| Compound | Symmetry | System | Theory | Remark | Result | measured |
|---|---|---|---|---|---|---|
| ordered PtPdTe₃.₇₅S₀.₂₅ | P3m1 | - | DFT-r2SCAN | - | electronic density of states near the Fermi level (within about 0.4 eV) 0.407 states/eV per atom | - |
| TaWSe₄ | P6̄m2 | substitutional P impurity at the Se site (next to 3 W), site fraction 1/16 | PBE+D3(BJ) | - | a-axis length 3.354 angstrom; c lattice constant 12.55 angstrom; doped-site bond distance d_avg, averaged over the 3 nearest neighbours 2.420 angstrom; atomic volume change ΔΩ/Ω_0 -1.031 % | - |
| (110) tantalum surface | Im3̄m | 4.7 Å thin film | DFT-PBE | - | electronic density of states near the Fermi level (within about 0.2 eV) 1.591 states/eV per atom | - |
| Ga₅AlP₃As₃ | P1 | - | r2SCAN+rVV10 | - | calculated maximum bandgap in the neighbourhood of the Fermi energy 1.527 eV; calculated HOMO-LUMO gap 1.527 eV | - |
| (101) LaRu₂P₂ surface | I4/mmm | 11.3 Å thin film | DFT-r2SCAN | doubtful: it includes the strain energy of another functional's geometry | surface energy per unit area 1.56 J/m² | - |
| ordered CaAl₃.₅Ga₀.₅O₇ | P1 | - | DFT-PBE | - | arithmetic mean of the Voigt and Reuss shear moduli 43.91 GPa; E_Hill 116.3 GPa; highest Gamma-point phonon wavenumber of the calculated cell 896.7 cm-1; enthalpy of mixing ΔH_mix from the C2/c end members CaGa₄O₇ and CaAl₄O₇ 1.499 meV per atom; ν_H 0.324; polycrystalline longitudinal sound velocity 7.489 km/s | - |
| Pb₄SnSe₄Te | R3m | - | PW91 | doubtful: it includes the strain energy of another functional's geometry | E_form -0.51 eV/atom | - |
| (100) TiNb₂Al₉ surface | C2/m | 6.8 Å thin film | DFT (LDA) | - | work function 4.53 eV | - |
| HfTaN₂ | P6̄m2 | - | PET-MAD-S 1.6 (machine-learned potential) | - | E_form -1.62 eV/atom | - |
| B₆P₅N | P31m | - | DFT-PBEsol | doubtful: it includes the strain energy of another functional's geometry | E_form -0.42 eV/atom | - |
| Cd3ZnSe2Te2 | Cm | (010) surface, 4.4 Å film | PET-OMat-S (machine-learned potential) | - | surface energy per unit area 0.16 J/m² | - |
| (010) LiNO₂ surface | Imm2 | 12.9 Å thin film | HSE06@PBE | - | VBM depth below vacuum 8.31 eV | - |
| (101̄0) wurtzite indium arsenide surface | P6₃mc | 11.2 Å thin film | RPBE | - | calculated minimum vertical band gap 0.758 eV | InAs (wurtzite, P63mc): band gap 0.48 eV (nanostructure, 10 K, polarized photocurrent spectroscopy) |
| Nb₂BP | P6₃/mmc | - | DFT-PBE | - | electronic density of states near the Fermi level (within about 0.2 eV) 0.294 states/eV per atom; arithmetic mean of the Voigt and Reuss shear moduli 139.5 GPa; E_Hill 342.0 GPa; elastic constant C11 336.0 GPa; elastic constant C12 119.8 GPa; elastic constant C13 144.1 GPa | - |
| lead telluride | - | two-dimensional crystal | DFT-PBEsol | - | a-axis length 4.553 angstrom; average nearest-neighbor distance 2.991 angstrom; distance between the outermost atomic planes 3.359 angstrom; average distance between Te and its 5 nearest neighbours 3.190 angstrom | - |
| ordered Ge₀.₇₅Si₀.₂₅ | Cm | - | DFT-r2SCAN | - | calculated maximum bandgap in the neighbourhood of the Fermi energy 0.601 eV; calculated HOMO-LUMO gap 0.601 eV | - |